DFT results

DFT-PBEsol run on ordered Ga0.5In0.5P (#156) (remark: doubtful) finished: low-frequency dielectric constant = 13.3
DFT-HSE06 run on TiZr2C2 (#71), biaxially strained by +2% in the (001) plane finished: average volume per atom = 14.7 Å^3/atom
DFT-r2SCAN run on Ti4Cu3 (#139), with the lattice vectors of Ti4Ag3 finished: electronic density of states near the Fermi level (within about 0.2 eV) = 0.674 states/eV per atom
optB88-vdW run on Sn2Cd4Se3Te3 (#8) finished: electron effective mass m* = 0.36 m_e
PET-OMat-S (machine-learned potential) run on Cd2HfTiO6 (R3) finished: average volume per atom = 12.9 Å^3/atom
DFT-r2SCAN run on Mg3SnZn3O7 (#160) finished: average volume per atom = 12.5 Å^3/atom
DFT-r2SCAN run on Li2MgCdAs2 (P-4m2) finished: mh* (harmonic average over directions) = 0.230 m_e, Hill-averaged shear modulus GH = 37.22 GPa, Young's modulus (Voigt–Reuss–Hill average) = 90.05 GPa, elastic modulus C11 = 103.4 GPa, elastic modulus C12 = 23.79 GPa
HSEsol run on LaHf (#221) (remark: doubtful) finished: electronic density of states near the Fermi level (within about 0.2 eV) = 0.766 states/eV per atom, average vF = 4.079 10⁵ m/s
DFT-PBEsol run on CoNi4Al5 (#156) finished: average volume per atom = 12.5 Å^3/atom
DFT-HSE06 run on ilmenite-type MgGeO3 (R-3), -1% uniaxial strain along [1-100] finished: a-axis lattice constant = 4.903 Å, unit-cell parameter c = 13.77 Å, ρ = 5.004 g/cm3, mean distance to the closest neighbouring atom = 1.886 Å, shortest O–neighbor distance in the first coordination shell = 1.852 Å, maximum first-shell bond length around oxygen = 2.182 Å [experiment: unstrained MgGeO3 (ilmenite, R-3): a = 4.932, c = 13.723 Å (40 K, X-ray powder diffraction), density = 4.97 g/cm³]
PBEsol+D3(BJ)-ATM run on CFN (#59) (remark: doubtful: it relaxed to a cell whose proportions differ from the given one's by over 8%) finished: average volume per atom = 17.3 Å^3/atom
HSE06+D3 run on tetrafluoromethane (#43) finished: electron effective mass m* = 0.68 m_e